First-principles data

MoReS₄ (molybdenum rhenium sulfide), isolated sheet by DFT (PBE) -> lattice constant a 3.143 Å, lattice constant b 5.562 Å, mean distance to the nearest neighbour 2.397 Å, height between the outermost atoms 3.267 Å, shortest distance from Mo to its first shell of neighbours 2.407 Å, longest distance from Mo to its first shell of neighbours 2.465 Å
Zn3CdS2SeTe [Cm], +1% biaxial strain in the (001) plane by r2SCAN meta-GGA -> lattice constant a 13.52 Å, lattice constant b 8.203 Å, lattice constant c 9.711 Å, density 4.970 g/cm³, mean distance to the nearest neighbour 2.436 Å, shortest distance from Te to its first shell of neighbours 2.585 Å
FeAuOS [R3m], +2.4% biaxial strain parallel to (0001) by rev-vdW-DF2 -> lattice constant a 2.933 Å, lattice constant c 24.27 Å, density 8.288 g/cm³, mean distance to the nearest neighbour 2.264 Å, shortest distance from Fe to its first shell of neighbours 1.942 Å, longest distance from Fe to its first shell of neighbours 1.942 Å
AlBAs2 [R3m], +2.4% uniaxial strain along [1-100] by DFT (PBE) -> lattice constant a 3.782 Å, lattice constant c 18.67 Å, density 4.101 g/cm³, mean distance to the nearest neighbour 2.202 Å, shortest distance from As to its first shell of neighbours 2.088 Å, longest distance from As to its first shell of neighbours 2.486 Å
NaSnN (sodium tin nitride) [P6₃mc] by DFT (PBEsol) -> lattice constant a 3.321 Å, lattice constant c 10.88 Å, density 4.975 g/cm³, mean distance to the nearest neighbour 2.295 Å, shortest distance from N to its first shell of neighbours 2.199 Å, longest distance from N to its first shell of neighbours 2.199 Å [lab value: a = 3.331, c = 10.892 Å (220 K, diffraction)]
AlTaO4 [C2/c] by DFT (PBEsol) -> lattice constant a 6.330 Å, lattice constant b 10.01 Å, lattice constant c 4.721 Å, density 7.971 g/cm³, mean distance to the nearest neighbour 1.858 Å, β of the conventional cell 130.8 ° [lab value: AlTaO4 (alumotantite, Pbcn): density 7.47 g/cm³]
Ca2TiCrO6 [P4/mmm], at 4 GPa by DFT (PBE) -> lattice constant a 3.802 Å, lattice constant c 7.633 Å, density 4.153 g/cm³, mean distance to the nearest neighbour 2.049 Å, shortest distance from Cr to its first shell of neighbours 1.880 Å, longest distance from Cr to its first shell of neighbours 1.901 Å
TiGeSi [F222], -1% biaxial strain in the (001) plane by DFT (PBEsol) -> lattice constant a 4.828 Å, lattice constant b 8.279 Å, lattice constant c 8.650 Å, density 5.708 g/cm³, mean distance to the nearest neighbour 2.568 Å, shortest distance from Si to its first shell of neighbours 2.566 Å